Calculated properties

DFT-r2SCAN gives GePb3 [Pmmn] a volume per atom of 36.8 Å^3/atom.
MACE-MPA-0 (machine-learned potential) predicts that Cd2Sn2SiO8 [C2/m] (under 5 GPa pressure) has a volume per atom of 12.7 Å^3/atom.
SevenNet-l3i5 (machine-learned potential) gives CaBi2TiO6 [R3] a volume per atom of 14.6 Å^3/atom.
DFT (LDA) predicts that TaTe2 [R3m] (under 6 GPa pressure) has a volume per atom of 22.7 Å^3/atom. Experiment gives TaTe2 (C2/m) at ambient pressure a volume of 26.32 Å³/atom (diffraction).